Task: estimate the r2SCAN+rVV10 result for Cl₆Fr₃La (space group P4₂/m).
Answer: volume per atom 36.3 A^3/atom

Task: estimate the r2SCAN+rVV10 result for GeTe₂Y₃ (space group P3̄m1).
Answer: volume per atom 27.9 A^3/atom

Q: What does r2SCAN+rVV10 give for Se₅Sm₂U (space group Pnma)?
A: The volume per atom is 25.0 A^3/atom.

Q: What does r²SCAN give for Nb2MoSi2 (space group P4/mbm)?
A: The volume per atom is 15.3 A^3/atom.

Task: estimate the r2SCAN+rVV10 result for Bi₃Ca₉N₂ (space group P3̄m1).
Answer: volume per atom 25.6 A^3/atom

Task: estimate the r²SCAN result for Ca2Cu3ZnAs4 (space group P-4m2).
Answer: volume per atom 18.1 A^3/atom

Task: estimate the r2SCAN+rVV10 result for BaBi₂Na₄ (space group R3̄m).
Answer: volume per atom 32.6 A^3/atom

Q: What does r²SCAN give for ZrTi3As4 (space group P3m1)?
A: The volume per atom is 18.1 A^3/atom.

Task: estimate the r²SCAN result for tristrontium dinitride (Sr₃N₂) (space group R3̄).
Answer: volume per atom 23.9 A^3/atom

Task: estimate the r²SCAN result for BaIn₂Pd₃ (space group Cmcm).
Answer: volume per atom 23.4 A^3/atom

Q: What does r2SCAN+U give for CuF₆Tl₂Zn (space group I4/mmm)?
A: The volume per atom is 14.2 A^3/atom.

Task: estimate the r²SCAN result for Dy2CoSi2 (space group C2/m).
Answer: volume per atom 18.7 A^3/atom
Measurements on it find a volume of 18.75 Å³/atom (diffraction).

Task: estimate the r2SCAN+U result for F₆Hg₃MoSe₂ (space group P1̄).
Answer: volume per atom 18.9 A^3/atom

Task: estimate the r2SCAN+rVV10 result for RbLuNiS3 (space group P21/m).
Answer: volume per atom 24.7 A^3/atom

Q: What does r2SCAN+U+rVV10 give for Cl₆Mg₂Ni (space group C2/m)?
A: The volume per atom is 21.4 A^3/atom.

Task: estimate the r²SCAN result for MgS₄ScZr (space group Imma).
Answer: volume per atom 21.6 A^3/atom

Task: estimate the r²SCAN result for ScCoRuSn (space group F-43m).
Answer: volume per atom 15.6 A^3/atom

Task: estimate the r2SCAN+rVV10 result for Pb4Po3I2 (space group C2/m).
Answer: volume per atom 39.0 A^3/atom

Q: What does r²SCAN give for LaGdCu2O4 (space group P-3m1)?
A: The volume per atom is 17.1 A^3/atom.

Q: What does r²SCAN give for BaSrRh4Sn2 (space group P-6m2)?
A: The volume per atom is 24.4 A^3/atom.

Q: What does r2SCAN+U+rVV10 give for Br₆CdCs₂Cu (space group I4/mmm)?
A: The volume per atom is 31.5 A^3/atom.

Task: estimate the r2SCAN+rVV10 result for Bi₅Pt₂ (space group C2/c).
Answer: volume per atom 27.0 A^3/atom

Task: estimate the r²SCAN result for As₃HfLa₂Rh₄ (space group P4̄m2).
Answer: volume per atom 19.1 A^3/atom

Q: What does r2SCAN+rVV10 give for C₉H₁₂O₄ (space group P1̄)?
A: The volume per atom is 8.6 A^3/atom.

Q: What does r²SCAN give for Ir₄Mg₃Zr (space group Im3̄m)?
A: The volume per atom is 15.5 A^3/atom.

Q: What does r²SCAN give for Ge₂Pd₅Sr (space group Immm)?
A: The volume per atom is 17.9 A^3/atom.

Task: estimate the r²SCAN result for CoMnTi₄ (space group P4/mmm).
Answer: volume per atom 15.4 A^3/atom

Q: What does r²SCAN give for Au₂La₃Zn₉ (space group Immm)?
A: The volume per atom is 19.5 A^3/atom.

Task: estimate the r²SCAN result for CsF₆HgNa (space group P312).
Answer: volume per atom 21.1 A^3/atom

Q: What does r2SCAN+rVV10 give for Bi₃LaY₂ (space group Immm)?
A: The volume per atom is 32.9 A^3/atom.

Q: What does r²SCAN give for SSbY (space group I4/mmm)?
A: The volume per atom is 24.0 A^3/atom.

Task: estimate the r²SCAN result for CuLaO₆SbSr (space group Pc).
Answer: volume per atom 12.9 A^3/atom